With r2SCAN, we obtain for trigonal Ba6Ge14Si9TeO54 [P3] a volume of 13.8 Å³ per atom.
With r2SCAN, we obtain for tetragonal Au2NiAl [P4mm] a volume of 14.7 Å³ per atom.
With HSE06, we obtain for LiFeO2 [P63mc] a volume of 9.8 Å³ per atom.
Calculations on orthorhombic KTa3O8 [Cmcm] with r2SCAN yield a volume of 15.1 Å³ per atom.
Calculations on trigonal Li2BaSrP2 [P-3m1] with HSE06 yield a volume of 23.6 Å³ per atom.
When LuAsO4 (I41/amd) is measured, the volume is 12.53 Å³/atom (diffraction). Calculations on LuAsO4 [I41/amd] with r2SCAN yield a volume of 12.6 Å³ per atom.
Calculations on monoclinic CsBe8Hf8Te8 [P2/m] with r²SCAN+rVV10 yield a volume of 24.7 Å³ per atom.
Experiment gives RhTe (P63/mmc) a volume of 19.51 Å³/atom (diffraction). Calculations on RhTe [P-3m1] with PBEsol yield a volume of 23.5 Å³ per atom.